DFT results

According to r²SCAN, the (11-24) surface plane of hexagonal YCoSi in #194 has a work function of 3.74 eV.
At the r²SCAN level, orthorhombic Re3OsN in #51 shows a density of 20.12 g/cm³, an energy above competing phases of -5 meV/atom, a cohesive energy of 7.21 eV/atom and a states at Fermi level of 0.35 per eV per atom.
At the r²SCAN level, monoclinic YIn3O6 in #5 shows an energy of formation of -2.34 eV per atom.
According to r²SCAN, orthorhombic ZrReB4 in #65 has an energy of formation of -0.60 eV per atom.
At the r²SCAN level, tetragonal SrZrO3 shows a net moment of 0.00 μB per atom.
At the r2SCAN+rVV10 level, monoclinic ZnNi3S4 in #5 shows a density of 4.50 g/cm³, an energy above competing phases of 107 meV/atom and a cohesive energy of 4.11 eV/atom.
According to r²SCAN, the (100) surface plane of cubic Ti12Fe12N5 in #216 has a surface energy of 2.67 J/m².
According to HSE, gamma-Ge3N4 in Fd-3m has a calculated band gap of 3.44 eV.
At the r²SCAN level, cubic Fr3ScF6 in #225 shows a net moment of 0.00 μB per atom.
According to r²SCAN, orthorhombic Rb2HgSn in #63 has a volume of 41.9 Å³ per atom.
At the r²SCAN level, Ag2ZnRuO4 in C2/m shows a volume of 12.7 Å³ per atom.
At the r²SCAN level, Ti6FeC7 in R-3 shows a shear modulus of 187 GPa and a Young's modulus of 452 GPa.
According to r2SCAN+U+rVV10, monoclinic YVI5 in #13 (remark: the magnetic order is undecided) has a net moment of 0.00 μB per atom.
According to r²SCAN, orthorhombic Ti2NbAl has an energy of formation of -0.30 eV per atom.
According to r²SCAN, hexagonal BaCu3PSe5 in #194 has a calculated band gap of 0.00 eV.
At the r²SCAN level, orthorhombic ThCo3 in #63 shows a volume of 16.1 Å³ per atom.
At the r2SCAN+U level, rhombohedral NiGaO3 in #146 shows a net moment of 0.20 μB per atom.
According to r2SCAN+rVV10, hexagonal Al2TeSe in #186 has a bulk modulus of 28 GPa.
At the r²SCAN level, FeRu in P-6m2 shows an energy of formation of 0.14 eV per atom.
According to r²SCAN, B2 ScPt in Pm-3m has a bulk modulus of 151 GPa.
According to r²SCAN, tetragonal TiTaFe4Ge2 in #123 has a volume of 12.7 Å³ per atom.
At the GGA-PBEsol level, tetragonal Ni9Ge in #83 shows a largest atomic moment of 0.50 μB, a magnetisation of 0.35 T, a size of the spin polarisation at Fermi level of 67 % and a lead of parallel spins over the best other order of 7 meV per magnetic atom.
At the DD-r2SCANH with spin-orbit coupling level, ZnAl2S4 in Fd-3m shows a calculated band gap of 3.91 eV. Measurements on it find a band gap of 3.5 eV (single crystal, 300 K, optical absorption edge).
At the r2SCAN+rVV10 level, triclinic Au5SbS4 in #2 shows a volume of 22.9 Å³ per atom.